DFT-PBEsol predicts that CdMg3SSe3 in R3m (remark: without LO-TO splitting) has a maximum zone-center phonon frequency (no LO-TO splitting) of 315 cm^-1.

MACE-MPA-0 (machine-learned potential) predicts that Zr3Ag intermetallic in Pm-3m (biaxial ε_∥ = -1%, (001) plane) (remark: without LO-TO splitting) has a maximum zone-center phonon frequency (no LO-TO splitting) of 179 cm^-1.

DFT-r2SCAN predicts that GeSi3 in Pmn2_1 (biaxial ε_∥ = +1.5%, (001) plane) (remark: without LO-TO splitting) has a maximum zone-center phonon frequency (no LO-TO splitting) of 491 cm^-1. In the lab, Si0.75Ge0.25 (diamond-type random alloy, Fd-3m) shows a highest zone-centre phonon of 502 cm⁻¹ (film, 300 K, Raman scattering).

DFT-PBEsol predicts that gallium(III) antimonide (GaSb) (under uniaxial strain of +3% in the [111] direction) (remark: without LO-TO splitting) has a maximum zone-center phonon frequency (no LO-TO splitting) of 216 cm^-1. In the lab, unstrained GaSb (zinc blende, F-43m) shows a highest zone-centre phonon of 225.6 cm⁻¹ (Raman scattering).

DFT (LDA) predicts that In2GaPSb2 in Imm2 (remark: without LO-TO splitting) has a maximum zone-center phonon frequency (no LO-TO splitting) of 312 cm^-1.

MACE-MPA-0 (machine-learned potential) gives Fe2Pt3PdNi2 intermetallic in Pmm2 (remark: without LO-TO splitting) a maximum zone-center phonon frequency (no LO-TO splitting) of 233 cm^-1.

SevenNet-0 (machine-learned potential) predicts that GaBNSb in R3m (remark: without LO-TO splitting) has a maximum zone-center phonon frequency (no LO-TO splitting) of 995 cm^-1.

PBE+D3(BJ) predicts that GaAlP2 in P3m1 (remark: without LO-TO splitting) has a maximum zone-center phonon frequency (no LO-TO splitting) of 442 cm^-1.